DFT results

At the GGA-PBE level, V2HfCN2 in P3m1 shows a formation energy of -1.00 eV/atom.

According to MACE-MPA-0+D3(BJ) (machine-learned potential), SnSiO4 in C2 has a formation energy of -2.22 eV/atom.

At the GGA-PBEsol level, rhombohedral YFeO3 in R-3c shows a formation energy of -2.47 eV/atom.

According to LDA, hexagonal WMoSe4 in P-6m2 (remark: doubtful: it includes the strain energy of another functional's geometry) has a formation energy of -0.66 eV/atom.

According to GGA-PBEsol, hexagonal TaNb2N3 in P-6m2 has a formation energy of -1.37 eV/atom.

At the GGA-PBEsol level, orthorhombic AlGaO3 in Pnma shows a formation energy of -2.37 eV/atom.

At the GGA-PBEsol level, tetragonal LaCuPS in P4/nmm shows a formation energy of -1.10 eV/atom.

According to r²SCAN+D3(BJ), trigonal AuCu5I6 in P3m1 (remark: doubtful: it includes the strain energy of another functional's geometry) has a formation energy of -0.28 eV/atom.

At the SevenNet-0 (machine-learned potential) level, EuPbTe2 in R-3m shows a formation energy of -1.06 eV/atom.

At the SevenNet-l3i5 (machine-learned potential) level, cubic Ba2TiHfO6 in Fm-3m shows a formation energy of -3.23 eV/atom.

At the GGA-PBEsol level, monoclinic In2AlGaP3As in Cm shows a formation energy of -0.32 eV/atom.

At the rev-vdW-DF2 level, orthorhombic Au3Zn3Ga2 in Amm2 (remark: doubtful: it includes the strain energy of another functional's geometry) shows a formation energy of -0.11 eV/atom.

As measured, CuSbSe2 (Pnma) has a formation enthalpy of -98.49 kJ/mol (powder, 298 K, EMF). At the r²SCAN level, trigonal CuSbSe2 in P3m1 (remark: doubtful: it includes the strain energy of another functional's geometry) shows a formation energy of -0.02 eV/atom.

According to r²SCAN, tetragonal Pb2ZrHfO6 in P4/mmm (remark: doubtful: it includes the strain energy of another functional's geometry) has a formation energy of -2.78 eV/atom.

At the GGA-PBE level, orthorhombic BaNiOSe in Cmcm shows a formation energy of -1.36 eV/atom.

As measured, BN (hexagonal, P63/mmc) has a formation enthalpy of -253.9 kJ/mol, or -1.316 eV/atom (298 K). According to SevenNet-l3i5 (machine-learned potential), hexagonal BN in P-6m2 (remark: doubtful: it includes the strain energy of another functional's geometry) has a formation energy of -1.30 eV/atom.

According to GGA-PBE, A15 Nb3Ga in Pm-3n (remark: doubtful: it includes the strain energy of another functional's geometry) has a formation energy of -0.18 eV/atom.

At the GGA-PBEsol level, tetragonal MgAg2SiS4 in I-4 shows a formation energy of -0.67 eV/atom.

According to GGA-PBE, orthorhombic HoMn6Al6 in Immm has a formation energy of -0.25 eV/atom.

At the GGA-PBE level, trigonal GaAlP2 in P3m1 shows a formation energy of -0.52 eV/atom.

According to GGA-PBE, TbFeAg in Pnma has a formation energy of 0.08 eV/atom.

According to GGA-PBEsol, α-Sr2VO4 in I4/mmm has a formation energy of -2.88 eV/atom.

At the GGA-PBEsol level, monoclinic Fe2CoPdB2 in Cm shows a formation energy of -0.18 eV/atom.

At the SevenNet-l3i5 (machine-learned potential) level, MnNi2Si in Fm-3m shows a formation energy of -0.39 eV/atom.

At the GGA-PBEsol level, tetragonal Ti2TaAg3 in P4/mmm shows a formation energy of 0.14 eV/atom.

At the GGA-PBE level, tetragonal Ba3HfPb2O9 in P4/mmm (remark: doubtful: it includes the strain energy of another functional's geometry) shows a formation energy of -2.24 eV/atom.

At the PET-MAD-S 1.6 (machine-learned potential) level, rhombohedral PbZnS2 in R3m shows a formation energy of -0.71 eV/atom.

According to GGA-PBE, tetragonal Pb2TaSnO6 in P4/mmm has a formation energy of -1.68 eV/atom.

At the GGA-PBE level, trigonal Nb6CN2 in P312 (remark: doubtful: it includes the strain energy of another functional's geometry) shows a formation energy of -0.80 eV/atom.

At the PBE+U level, orthorhombic Cd2MnOF4 in Cmcm shows a formation energy of -2.33 eV/atom.

Measurements on KHgCl3 (phase not stated) find a formation enthalpy of -671.1 kJ/mol. According to GGA-PBEsol, cubic KHgCl3 in Pm-3m has a formation energy of -1.14 eV/atom.

At the GGA-PBE level, KBiHf2O6 in Fm-3m shows a formation energy of -2.47 eV/atom.